Within r2SCAN+U, LiV(PO4)F (space group P-1) is found to have a swelling with the Li, against the emptied crystal of 7.6 %, a mean voltage for removing all the Li of 3.82 V, a mean binding energy of the Li of 3.82 eV per atom, an energy above rivals with all the Li removed of -3 meV per atom and an energy above rivals once emptied of Li of -3 meV per atom.
In the lab, Ir2LaSi2 (I4/mmm) shows a volume of 17.18 Å³/atom (diffraction). Within r²SCAN, Ir2LaSi2 (space group I4/mmm) is found to have a volume of 18.1 Å³ per atom.
B3CaGe (space group P2/m) was studied in GGA-PBE, where its energy above competing phases equals 49 meV/atom.
Within PET-MAD, TlNbWO6 (space group Ima2) (temperature: 1200) is found to have a mean linear thermal expansion from 300 K to 1200 K in dynamics under a universal potential of 3.5 10⁻⁶/K.
CoFe3Li2O6 (space group P1) was studied in r2SCAN+U, where its volume equals 9.3 Å³ per atom.
Within GGA-PBEsol, Al2Ge2La (space group P-3m1) is found to have a formation energy of -0.49 eV per atom.
Within r²SCAN, Cr2Fe4Ge (space group R-3m) is found to have a volume of 12.2 Å³ per atom.
Within HSE, BiBr3 (space group P63/mmc) is found to have a calculated band gap of 3.65 eV.
Within r²SCAN, BCo3Hf (space group P4/mbm) is found to have a largest atomic moment of 2.03 μB, a magnetisation of 0.53 T, a size of the spin polarisation at Fermi level of 8 % and a lead of parallel spins over the best other order of 8 meV per magnetic atom.
Within r2SCAN+U, CoNaO4Sb (space group Imma) is found to have a volume of 12.1 Å³ per atom.
In experiments on BO3Sm (P1), the volume is 11.80 Å³/atom (diffraction). Within r²SCAN, triclinic BO3Sm is found to have a volume of 11.8 Å³ per atom.
Within GGA-PBE, Hf3Mn2O13Ta2 (space group C2/m) is found to have a largest atomic moment of 4.04 μB, a magnetisation of 0.00 T and a lead of parallel spins over the best other order of -30 meV per magnetic atom.
Within HSE, HgSe2 (space group C2/m) is found to have a calculated least direct gap of 1.06 eV.
Within DD-RSH-CAM with spin-orbit coupling, half-Heusler CdLiP (space group F-43m) is found to have a calculated excess of the least direct gap over the band gap by DD-RSH-CAM of 0.00 eV.
Li2NiIO6 (space group P1) was studied in r2SCAN+U (remark: the magnetic order is undecided), where its largest atomic moment equals 0.99 μB, its magnetisation equals 0.11 T and its lead of parallel spins over the best other order equals 0.0 meV per magnetic atom.
Within HSEsol, tetragonal TlSe (space group I4/mcm) is found to have a magnetic moment of 0.00 μB per atom.
Within r²SCAN, W4OsC3 (space group R-3m) is found to have a formation energy of -0.05 eV per atom.
Within HSE, CaGaGe (space group P63/mmc) is found to have a calculated band gap of 0.00 eV.
C5ScTa4 (space group I4/m) was studied in GGA-PBE, where its magnetic moment equals 0.00 μB per atom.
AlLi2NiO4 (space group P-1) was studied in r2SCAN+U, where its largest atomic moment equals 0.98 μB, its magnetisation equals 0.00 T and its lead of parallel spins over the best other order equals -4 meV per magnetic atom.
Within r²SCAN, LaB2N3 (space group Cm) is found to have a volume of 12.1 Å³ per atom.
Within HSE06+D3, AuCKO3 (space group Pmma) is found to have a volume of 14.8 Å³ per atom.
Within GGA-PBE, Hf2Pd2RhSi2 (space group Pbam) is found to have a volume of 16.1 Å³ per atom.
Within r²SCAN, Ir2SiZr3 (space group Fd-3m) is found to have a magnetic moment of 0.00 μB per atom.
Within r²SCAN, CRe2 (space group P63/mmc) is found to have a density of 18.48 g/cm³, a cohesive energy of 7.65 eV/atom and a states at Fermi level of 0.24 per eV per atom.
Cl4InY (space group P2/c) was studied in r2SCAN+rVV10, where its formation energy equals -2.10 eV per atom.
Within r2SCAN+rVV10, Rb2Ni3O4 (space group Fddd) is found to have a density of 5.02 g/cm³, an energy above competing phases of 22 meV/atom and a cohesive energy of 4.36 eV/atom.
Within AFQMC on cohesion (with the RPA's size correction), BaTeO4 (space group C2/c) is found to have a cohesive energy by AFQMC of 4.49 eV per atom and a share of the cohesive energy that comes from correlation of 51 %.
Li2MnNO3P (space group Pmn21) was studied in r2SCAN+rVV10, where its formation energy equals -1.96 eV per atom.
Within r2SCAN+rVV10, CsMgScSe3 (space group Cmcm) is found to have a density of 4.22 g/cm³ and a cohesive energy of 4.21 eV/atom.
Within r2SCAN+rVV10, Br7KMo2 (space group Cmcm) is found to have a largest atomic moment of 1.79 μB and a magnetisation of 0.00 T.
CoCl2·2H2O (space group C2/m) was studied in r2SCAN+U+rVV10, where its calculated band gap equals 3.42 eV.